Simulation summary

With HSE, we obtain for LuAu5 intermetallic (No. 216) (remark: without LO-TO splitting) a highest zone-center phonon frequency of 232 cm-1.
With rVV10, we obtain for TeS2 (No. 166) (-3% (0001) biaxial strain) (remark: without LO-TO splitting) a highest zone-center phonon frequency of 297 cm-1.
With r²SCAN, we obtain for Heusler ZrPd2Al (No. 225) (+2% (001) biaxial strain) (remark: without LO-TO splitting) a highest zone-center phonon frequency of 259 cm-1.
With PET-OMat-S (machine-learned potential), we obtain for TaNi2Al3 intermetallic (No. 123) (remark: without LO-TO splitting) a highest zone-center phonon frequency of 342 cm-1.
Calculations on WCoPt (Imm2) (+2% uniaxial strain along [010], other dimensions held) with PET-OMat-S (machine-learned potential) (remark: without LO-TO splitting) yield a highest zone-center phonon frequency of 202 cm-1.
With PET-MAD-S 1.6 (machine-learned potential), we obtain for GeO2 (No. 33) (remark: without LO-TO splitting) a highest zone-center phonon frequency of 938 cm-1. As measured, GeO2 (rutile-type, P42/mnm) has a highest zone-centre phonon of 873 cm⁻¹ (300 K, micro-Raman spectroscopy).
With GGA-PBEsol, we obtain for the strontium calcium cadmium selenide SrCa4CdSe6 (No. 12) (-3.6% equibiaxial strain in (010), other strain components zero) (remark: without LO-TO splitting) a highest zone-center phonon frequency of 253 cm-1.
Calculations on Ga4Se3S (No. 186) (-1.2% (0001) biaxial strain) with HSE06+D3(BJ) (remark: without LO-TO splitting) yield a highest zone-center phonon frequency of 352 cm-1. Measurements on unstrained Ga4Se3S (alloy, P-6m2) find a highest zone-centre phonon of 324.9 cm⁻¹ (300 K, Raman scattering).
Calculations on 9R-BaRuO3 (R-3m) (-0.8% uniaxial strain along [0001]) with PET-MAD-S 1.6 (machine-learned potential) (remark: without LO-TO splitting) yield a highest zone-center phonon frequency of 626 cm-1. In experiments on unstrained BaRuO3 (9-layer polytype, R-3m), the highest zone-centre phonon is 625 cm⁻¹ (single crystal, 300 K, Raman scattering).
Calculations on Sr4GeTeI2 (No. 10) with optB88-vdW (remark: without LO-TO splitting) yield a highest zone-center phonon frequency of 162 cm-1.
With PET-OMat-S (machine-learned potential), we obtain for the lanthanum tin germanide La4SnGe3 (No. 8) (-3% (010) biaxial strain) (remark: without LO-TO splitting) a highest zone-center phonon frequency of 167 cm-1.
With GGA-PBEsol, we obtain for the lanthanum silver silicide La2AgSi (No. 225) (remark: without LO-TO splitting) a highest zone-center phonon frequency of 190 cm-1.
With r²SCAN, we obtain for ZnGa2S2Te2 (C2) (remark: without LO-TO splitting) a highest zone-center phonon frequency of 323 cm-1.
Calculations on RuAu (P4/nmm) with HISS (remark: without LO-TO splitting) yield a highest zone-center phonon frequency of 275 cm-1.
Calculations on HfGe2 (Cmcm) (-2% uniaxial strain along [001]) with MACE-MPA-0 (machine-learned potential) (remark: without LO-TO splitting) yield a highest zone-center phonon frequency of 227 cm-1.
With r²SCAN, we obtain for ScNb2Mn3 (P4/mmm) (at 4 GPa) (remark: doubtful: the cells may be in different spin or electronic states, so their differences needn't come from the stated change; without LO-TO splitting) a highest zone-center phonon frequency of 231 cm-1.
With GGA-PBEsol, we obtain for Cd2Zn2S3Se (No. 160) (remark: without LO-TO splitting) a highest zone-center phonon frequency of 326 cm-1.
Calculations on SnGe8Si3 (P3m1) with HSE (remark: without LO-TO splitting) yield a highest zone-center phonon frequency of 403 cm-1.
Calculations on the beryllium telluride BeTe (No. 136) (4 GPa) with GGA-PBEsol (remark: without LO-TO splitting) yield a highest zone-center phonon frequency of 551 cm-1. Measurements on BeTe (F-43m) find a highest zone-centre phonon of 461 cm⁻¹ (film, Raman scattering).
Calculations on InGaO3 II with GGA-PBEsol (remark: without LO-TO splitting) yield a highest zone-center phonon frequency of 650 cm-1.
With r²SCAN, we obtain for MgSc2SnO6 (R3) (at 12 GPa) (remark: without LO-TO splitting) a highest zone-center phonon frequency of 701 cm-1.
With PET-MAD-S 1.6 (machine-learned potential), we obtain for Ta5Mo intermetallic (No. 65) (remark: without LO-TO splitting) a highest zone-center phonon frequency of 180 cm-1.
Calculations on MgHfIrZn intermetallic (No. 216) with GGA-PBEsol (remark: without LO-TO splitting) yield a highest zone-center phonon frequency of 284 cm-1.
With r2SCAN+D3(BJ), we obtain for C2HgN2 (I-42d) (at 1 GPa) (remark: without LO-TO splitting) a highest zone-center phonon frequency of 2272 cm-1. Experiment gives C2HgN2 (I-42d) at ambient pressure a highest zone-centre phonon of 2194 cm⁻¹ (infrared spectroscopy).
With GGA-PBEsol, we obtain for the gallium aluminum nitride Ga2AlN3 (No. 156) (ε_[0001] = +1.5%, uniaxial) (remark: without LO-TO splitting) a highest zone-center phonon frequency of 728 cm-1.
Calculations on the yttrium scandium oxide YScO3 (No. 194) with r2SCAN+D3(BJ) (remark: without LO-TO splitting) yield a highest zone-center phonon frequency of 703 cm-1.
With GGA-PBEsol, we obtain for Cd3BiClI2 (Pm) (remark: without LO-TO splitting) a highest zone-center phonon frequency of 194 cm-1.
With SevenNet-l3i5 (machine-learned potential), we obtain for the indium aluminum arsenide InAl3As4 (No. 25) (remark: without LO-TO splitting) a highest zone-center phonon frequency of 354 cm-1.
Calculations on the yttrium hafnium antimonide YHfSb (No. 129) with HSE (remark: without LO-TO splitting) yield a highest zone-center phonon frequency of 181 cm-1.
With GGA-PBEsol, we obtain for the cadmium zinc telluride CdZnTe2 (No. 25) (-1% (001) biaxial strain) (remark: without LO-TO splitting) a highest zone-center phonon frequency of 192 cm-1.
With GGA-PBEsol, we obtain for PtCuPS2 (No. 36) (remark: without LO-TO splitting) a highest zone-center phonon frequency of 471 cm-1.
Calculations on the calcium magnesium nitride Ca2MgN2 (No. 12) (-1% (001) biaxial strain) with MACE-MPA-0 (machine-learned potential) (remark: without LO-TO splitting) yield a highest zone-center phonon frequency of 526 cm-1.